Calculations on Ag6Cr2O8BrCl (P4mm) with LDA yield a cell volume per atom of 14.8 Å³/atom.
Calculations on NiIrGe (P4/nmm, tetragonal) with PET-OMat-S (machine-learned potential) yield a cell volume per atom of 13.5 Å³/atom.
Calculations on KNa₂CoF₆ (Fm-3m, cubic) with PBEsol yield a cell volume per atom of 16.1 Å³/atom.
With PBEsol, we obtain for ferroelectric lithium niobate (R3c, rhombohedral) a cell volume per atom of 10.5 Å³/atom. Measurements on LiNbO3 (R3c) find a volume of 10.62 Å³/atom (293 K, diffraction).
Calculations on Pb₂CaWO₆ (I4/m, tetragonal) with PBEsol yield a cell volume per atom of 13.9 Å³/atom.
With PBE, we obtain for Ba₂ZrTiO₆ (P4mm, tetragonal) a cell volume per atom of 14.2 Å³/atom.
With PBEsol, we obtain for chalcopyrite silver aluminium selenide a cell volume per atom of 24.1 Å³/atom. Measurements on AgAlSe2 (I-42d) find a volume of 23.83 Å³/atom (diffraction).
Calculations on Ni2Cu3 (C2/m) with PBEsol yield a cell volume per atom of 11.0 Å³/atom.